Simulation summary

crystal	symmetry	case	measured	method	remark	result
Y5C	R-3m	neutral Y vacancy (site 3 of 3), 24-atom cell, Y-rich	-	r2SCAN+D3(BJ)+SOC	doubtful: it includes the strain energy of another functional's geometry	defect formation energy 2.26 eV
SnPb3Se4	No. 123	(1 1 0) slab, thickness t = 15.1 Å	-	HISS	-	electron affinity 3.65 eV
Y5Ag	P4/mmm	Zr substituting for Y (site 1 of 3), 1 in 20	-	HSE06 hybrid DFT	-	density of states within about 0.4 eV of the Fermi level 1.125 states/eV per atom
GeSi3	No. 59	(0 0 1) slab, H-terminated 16.4 Å slab	-	r2SCAN meta-GGA	doubtful: the cell's symmetry or starting geometry may have kept it from a lower structure	surface energy relative to the bulk and H2 molecules 0.618 J/m²
lithium hexachloroiridate(IV)	No. 148	isolated sheet, 1L	-	rMS-RPBEl	doubtful: it includes the strain energy of another functional's geometry	energy of formation -0.95 eV/atom
B2 cobalt monoaluminide	-	zinc substituting for aluminum (ZnAl), 1/16 substitution	-	r2SCAN meta-GGA	-	substitution energy 1.11 eV
Ta3ZrC4	No. 139	neutral zirconium vacancy (VZr), 32-atom supercell	-	HSE06 hybrid DFT	-	density of states within about 0.4 eV of the Fermi level 0.193 states/eV per atom
Ga2CuPdCa	No. 119	(1 0 0) slab, thickness t = 8.5 Å	-	HSE06 hybrid DFT	doubtful: it includes the strain energy of another functional's geometry	surface energy 0.98 J/m2
BaIrO3	P63mc	-	BaIrO3 (Pm-3m): volume 13.79 Å³/atom (diffraction)	r2SCAN meta-GGA	-	volume 14.7 Å³/atom
Ti3Ta3Si4	C2	In substituting for Si (site 3 of 3), 1 in 12	-	HSE06 hybrid DFT	doubtful: it includes the strain energy of another functional's geometry	substitution energy 2.88 eV
AuRh2Y2	No. 127	(1 0 0) slab, thickness t = 3.6 Å	-	r2SCAN meta-GGA	doubtful	density of states within about 0.2 eV of the Fermi level 0.616 states/eV per atom
PtSeTe	C2/m	Br substituting for Te, 1 in 12	-	r2SCAN meta-GGA	-	density of states within about 0.4 eV of the Fermi level 0.346 states/eV per atom